Compound & Space group & System & Theory & Remark & Result & expt. \\
\hline
rhombohedral Bi2 Mg3 (0001) & R-3c, No. 167 & 17.2 Å film & PET-MAD-S 1.6 (machine-learned potential) & - & surface energy 0.38 J/m2 & - \\
hexagonal Cl2 Ni1 & P6$_3$mc, No. 186 & - & HSE06 & - & net magnetic moment 0.67 μB/atom & - \\
monoclinic Co1 Cu4 S7 Sn2 & C2, No. 5 & - & r2SCAN+rVV10 & not the ground state; doubtful: it includes the strain energy of another functional's geometry & formation energy -0.51 eV/atom & - \\
rhombohedral Ge1 Mg1 O6 Y2 (11-20) & R-3, No. 148 & 10.8 Å film & HISS & - & computed band gap 5.84 eV & - \\
rhombohedral Sb1 Se2 & R-3m, No. 166 & sheet, 2 layers & LDA & - & density of states within about 0.2 eV of the Fermi level 0.635 states/eV per atom & - \\
tetragonal Cu1 In2 P1 Se2 (100) & I-4m2, No. 119 & 8.2 Å film & LDA & - & computed smallest direct gap 0.206 eV & - \\
WCo3Ni4 & I4/mmm & Fe substituting for Co (next to 4 Co and 8 Ni), 1 in 12 & MACE-MPA-0 (machine-learned potential) & - & substitution energy -0.29 eV & - \\
tetragonal C2 Mg1 & P4$_2$/mnm, No. 136 & $\mathrm{Co_{Mg}}$, 1 in 16 & r²SCAN & - & substitution energy 2.35 eV & - \\
monoclinic Au1 Li1 S2 (100) & C2/m, No. 12 & 13.4 Å film & r²SCAN & - & ionization energy 6.20 eV & - \\
monoclinic Ge1 La1 Rh1 & C2/m, No. 12 & - & LDA & - & density of states within about 0.2 eV of the Fermi level 0.490 states/eV per atom & - \\
tetragonal Br2 Cs1 F2 Rb1 (100) & I4mm, No. 107 & 8.3 Å film & HSE06 & - & computed band gap 3.07 eV & - \\
orthorhombic Ir1 La3 & Pnma, No. 62 & - & HSE06 & - & computed band gap 0.00 eV & - \\
rhombohedral Al1 Ga1 O2 Zr12 & R-3, No. 148 & - & r²SCAN & - & computed band gap 0.00 eV & - \\
wurtzite-derived ZnSiN$_2$ & - & $\mathrm{Ru_{Zn}}$, 12.5% Ru & AM05 & - & net spin moment of the cell 2 μB; largest spin moment on one atom 1.307 μB & - \\
orthorhombic O4 Sr1 Y2 & Cmcm, No. 63 & - & LDA & - & computed band gap 3.02 eV & O4 Sr1 Y2 (Pnma): band gap = 6.1 eV (vacuum-ultraviolet reflectance) \\
tetragonal In4 Sr1 Y3 & P4/mmm, No. 123 & neutral $\mathrm{Y_{Sr}}$, 32-atom cell, from the pure elements & MACE-MPA-0 (machine-learned potential) & - & formation energy -0.31 eV & - \\
hexagonal Co2 Ir1 Ni1 (11-20) & P-6m2, No. 187 & 3.9 Å film & r2SCAN+rVV10 & - & work function 4.65 eV & - \\
rhombohedral Au2 Ca1 Mg1 (11-20) & R-3m, No. 166 & 4.7 Å film & LDA & - & density of states within about 0.2 eV of the Fermi level 0.450 states/eV per atom & - \\
rhombohedral S1 Se1 Sn1 & R3m, No. 160 & neutral $\mathrm{V_{S}}$ (site 1 of 2), 24-atom cell & r²SCAN & - & mean outward shift of the defect site's first shell of neighbours 0.071 Å; largest shift of a host atom 0.575 Å & - \\
Cd4HgSeTe4 & Imm2 & - & r²SCAN & - & formation energy -0.51 eV/atom & - \\
tetragonal Ca1 Ir2 Nb2 & I4/mmm, No. 139 & neutral $\mathrm{V_{Ir}}$, 25-atom cell & HISS & - & density of states within about 0.4 eV of the Fermi level 0.397 states/eV per atom & - \\
rhombohedral Ba3 Pt3 Sr1 & R-3, No. 148 & neutral $\mathrm{V_{Sr}}$, 28-atom cell, from the pure elements & HSE06 & doubtful: it includes the strain energy of another functional's geometry & formation energy 2.04 eV & - \\
monoclinic C3 Lu4 N1 Y4 & C2/m, No. 12 & - & PET-MAD-S 1.6 (machine-learned potential) & - & formation energy -0.70 eV/atom & - \\
orthorhombic Ge1 Hf2 O8 Si1 & Cmm2, No. 35 & vanadium incorporated on the Si sublattice, 1 in 4 & HSE06 & - & computed widest gap near the Fermi level 3.082 eV; computed gap between filled and empty levels 3.082 eV; net spin moment of the cell 1 μB; largest spin moment on one atom 0.854 μB & - \\